Simulation summary

formula & symmetry & case & experiment & functional & remark & result \\
\hline
trigonal InGa$_3$B$_2$P$_6$ & P3m1, trigonal & - & - & PET-OMAD-S (machine-learned potential) & - & C$_{44}$ 41.96 GPa; Poisson's ratio (Hill) 0.273; empirically estimated Vickers hardness 7.401 GPa; polycrystalline longitudinal elastic wave velocity v$_l$ 6.161 km/s; aggregate shear-wave velocity V$_S$ 3.444 km/s; θ$_D$ from the mean sound velocity 437.2 K \\
Zn6S2Se3Te & Cm & -3.6% uniaxial strain along [010], other dimensions held & - & PBEsol & doubtful & hole effective mass m$_h$* harmonically averaged over directions 0.450 mₑ \\
Hf3Ta3C4 & P-3m1 & at 5 GPa & - & PET-OMat-S (machine-learned potential) & - & volume per atom 14.0 Å³ per atom \\
cuprite Cu$_2$O & - & - & formation enthalpy = -169 kJ/mol (298 K) & LDA & doubtful: it includes the strain energy of another functional's geometry & formation enthalpy -0.46 eV atom⁻¹ \\
tetragonal CPb$_3$ & P$\bar{4}$m2, tetragonal & - & - & LDA & - & calculated energy gap 0.00 eV \\
tetragonal NiMnSb & I$\bar{4}$m2, tetragonal & - & NiMnSb (C1_b half-Heusler, F-43m): band gap = 0 eV (metallic, no gap) & AM05 & not the ground state & calculated energy gap 0.00 eV \\
monoclinic HfPtSe$_4$ & C2/m, monoclinic & - & - & r2SCAN+rVV10 & - & calculated smallest direct gap 0.649 eV \\
m-ZrO$_2$ & - & (001)-plane biaxial strain: -4.5%, cell clamped out of plane & unstrained ZrO2 (P21/c): band gap = 5.5 eV & HSE06@PBE & - & calculated energy gap 5.77 eV \\
monoclinic NaLiAs$_2$Se$_4$ & Cm, monoclinic & uniaxial strain ∥ [010]: -1% & - & LDA & doubtful & CBM effective mass 0.09 mₑ \\
monoclinic WTa$_3$O$_8$ & Cm, monoclinic & under 6 GPa & - & r²SCAN & - & volume per atom 12.9 Å³ per atom \\
orthorhombic Ge$_2$Si & Imm2, orthorhombic & under 2 GPa & - & PBE & doubtful & CBM effective mass 0.19 mₑ \\
trigonal Mg$_2$Cd$_2$Se$_3$Te & P3m1, trigonal & - & - & PBE & doubtful & direction-averaged optical dielectric constant 6.173 \\
monoclinic SnMgO$_2$ & P2$_1$/m, monoclinic & (001)-plane biaxial strain: -1.5%, cell clamped out of plane & - & PBE+D3(BJ) & - & E(ε) − E(0) 1.832 meV per atom; mean in-plane normal stress in the tension-positive convention -1.329 GPa \\
NiAgCo2 & P4/mmm & - & - & PBE & - & directionally averaged resistivity–mean free path product 6.563 10⁻¹⁶ Ω m²; ρλ perpendicular to the c-axis 7.319 10⁻¹⁶ Ω m²; ρ$_{0λ}$ along c 5.439 10⁻¹⁶ Ω m² \\
tetragonal CaPd$_2$Ge$_2$ & I4/mmm, tetragonal & - & band gap = 0 eV (a metal, no gap) & SCAN & - & calculated energy gap 0.00 eV \\
normal spinel MgAl$_2$O$_4$ & - & under 1.5 GPa & - & HSE06@PBE & - & calculated smallest direct gap 7.158 eV \\
trigonal As$_4$Ga$_3$AlN$_8$ & P3m1, trigonal & - & - & LDA & - & N(E) within ~0.4 eV of E$_F$ 0.243 states/eV per atom \\
InGaN2 & P3m1 & - & - & PET-OMAD-S (machine-learned potential) & - & bulk modulus B 150 GPa \\
hexagonal TaMnFe$_4$ & P6$_3$mc, hexagonal & - & - & PBEsol & - & formation enthalpy -0.12 eV atom⁻¹ \\
rhombohedral HfVCN & R3m, rhombohedral & - & - & MACE-MPA-0 (machine-learned potential) & - & Hill-averaged shear modulus G$_H$ 133.0 GPa; Young's modulus E in the Hill approximation 337.9 GPa; C$_{11}$ 420.9 GPa; C$_{12}$ 149.8 GPa; C$_{13}$ 153.8 GPa; C$_{33}$ 448.1 GPa \\
SnGeSb4Te8 & Cm & +2% uniaxial strain along [001] & - & r²SCAN & - & calculated energy gap 0.23 eV \\
NbRuCuAl & Pmmm & +0.8% biaxial strain in the (001) plane & - & PBEsol & doubtful & mean in-plane normal stress in the tension-positive convention 3.295 GPa \\
trigonal ScLuO$_3$ & P3m1, trigonal & - & - & HSE06 & - & calculated smallest direct gap 5.613 eV \\
cubic Sn$_2$ZrPbO$_6$ & Fm$\bar{3}$m, cubic & - & - & r²SCAN & - & hole effective mass m$_h$* harmonically averaged over directions 0.510 mₑ \\